Computed values

Experiment gives BaMg2Si2O7 (C2/c) a volume of 13.19 Å³/atom (diffraction). According to r2SCAN meta-GGA, BaMg2Si2O7 (C2/c) has a V/N of 13.2 A^3/atom. According to r2SCAN with the RPA's correction, a neutral missing O atom in orthorhombic Na2SiO3 (#36) has an oxygen vacancy energy E_vac with the random-phase approximation (RPA) correction of 6.06 eV. At the r2SCAN meta-GGA level, triclinic CaZnSi3O8 (#2) shows a r2SCAN electronic dielectric constant of 2.63. At the r2SCAN meta-GGA level, orthorhombic Y2Au (#62) shows a G of 25 GPa and a Young's modulus E of 67 GPa. According to the study of adsorption in HSE06+D4 (starting from r2SCAN's structures), the (010) surface plane of orthorhombic Ag2MgSiS4 (#31) has a HSE06+D4 adsorption energy of oxygen of 1.45 eV, a HSE06+D4 adsorption energy of sulfur of 1.06 eV and an E_ads(O) − E_ads(S) (HSE06+D4) of 0.385 eV. At the HSE06 hybrid DFT level, monoclinic KLiTe2 (#5) shows a theoretical band gap of 1.14 eV. At the HSE06 (on a learned potential's structures, which DFT didn't relax again where its forces were small, with any size correction from that potential's own relaxations, and in HSE06's lattice) level, Zn2VO4 (Imma) shows an Em (Cu_i, lowest-barrier path, HSE06) of 0.4 eV. According to r2SCAN+rVV10, beta-KBiS2 has a net magnetization of 0.00 μB per atom. According to r2SCAN meta-GGA, B2 YCd (#221) has an enthalpy of formation of -0.40 eV atom⁻¹. At the r2SCAN meta-GGA level, the (11-2) surface plane of monoclinic Ta5Ru (#12) shows a surface energy per unit area of 2.77 J/m^2. According to r2SCAN meta-GGA, a neutral missing O atom in monoclinic AgBi5Nb4O18 (#8) (oxygen chemical potential at its upper limit) has a formation energy of 4.37 eV. At the r2SCAN+rVV10 level, Ti3Sn (Pm-3m) shows a largest site-resolved magnetic moment of 1.05 μ_B, a μ0M of 0.63 T, an abs(P(EF)) of 53 % and an energy by which FM order is favored over the best competing order of 12 meV per magnetic atom. According to r2SCAN meta-GGA, orthorhombic LiMg2Ag2 (#63) has a bulk modulus B0 of 56 GPa. At the r2SCAN meta-GGA level, CaPdPb (Pnma) shows an enthalpy of formation of -0.70 eV atom⁻¹. According to r2SCAN+rVV10, Co2AuTe4 (C2/m) has a V/N of 22.2 A^3/atom. According to r2SCAN meta-GGA, Co3Al4 (R-3m) has an enthalpy of formation of -0.40 eV atom⁻¹. According to HSE06 hybrid DFT, cubic RhSbS (#198) has a valence-band Nv*K* at the HSE06 level of 5.9, a HSE06 hole effective mass along the lightest direction of 0.39 m₀, a HSE06-calculated hole mass mh along the highest-mass direction of 0.39 m₀, a minimum vertical separation between the two highest valence bands near the VBM (HSE06) of 0.26 eV, an assured hole Fermi surface complexity factor (HSE06) of 5.9 and an assured m*_DOS,h (HSE06) of 1.28 m₀. At the r2SCAN meta-GGA level, La3IrCd3 (R-3) shows a density ρ of 7.94 g/cm³, a formation energy ΔEcp relative to the most competing phases of 28 meV per atom, an E_coh per atom of 3.68 eV atom⁻¹ and a total DOS at the Fermi energy of 0.64 per eV per atom. According to r2SCAN+rVV10, hexagonal Eu2Y (#194) has a V/N of 37.2 A^3/atom. At the DFT (PBEsol) level, cubic TiW7 (#229) shows a G of 137 GPa and a Young's modulus E of 356 GPa. According to HSE06 hybrid DFT, orthorhombic Mg3V2O8 (#64) has a V/N of 11.0 A^3/atom. In experiments on Sc2Te3 (phase not stated), the density is 5.29 g/cm³ and the cohesive energy is 4.38 eV per atom (heats of formation). According to r2SCAN+rVV10, trigonal Sc2Te3 (#164) has a density ρ of 5.14 g/cm³ and an E_coh per atom of 4.56 eV atom⁻¹. According to r2SCAN meta-GGA, orthorhombic Sc3Cu4Si4 (#71) has an enthalpy of formation of -0.65 eV atom⁻¹. At the r2SCAN meta-GGA level, orthorhombic LiGdO2 (#62) shows a G of 57 GPa and a Young's modulus E of 147 GPa. According to r2SCAN meta-GGA, the (112) surface plane of orthorhombic HfWRe (#74) has a surface energy per unit area of 3.23 J/m^2. At the HSE06 hybrid DFT level, tetragonal La2TaNbO8 (#119) (treated as non-magnetic) shows a theoretical minimum direct band gap of 6.09 eV and a density ρ of 5.71 g/cm³. At the r2SCAN meta-GGA level, B2 TiRu (Pm-3m) shows a bulk modulus B0 of 231 GPa. According to r2SCAN meta-GGA, tetragonal SrSc4Pt5 (#123) has a density ρ of 10.90 g/cm³, a formation energy ΔEcp relative to the most competing phases of 13 meV per atom, an E_coh per atom of 5.85 eV atom⁻¹ and a total DOS at the Fermi energy of 0.48 per eV per atom. At the DFT-LDA level, cubic Y4Si3 (#220) shows a net magnetization of 0.00 μB per atom. According to r2SCAN meta-GGA, monoclinic YSc5N6 (#12) has a density ρ of 4.61 g/cm³, a formation energy ΔEcp relative to the most competing phases of 39 meV per atom and an E_coh per atom of 6.51 eV atom⁻¹. According to r2SCAN meta-GGA, the (111) surface of PdCu4 (P42/m) has a surface energy per unit area of 1.73 J/m^2. At the r2SCAN meta-GGA level, triclinic Pd15OsSe32 (#2) shows an enthalpy of formation of -0.28 eV atom⁻¹.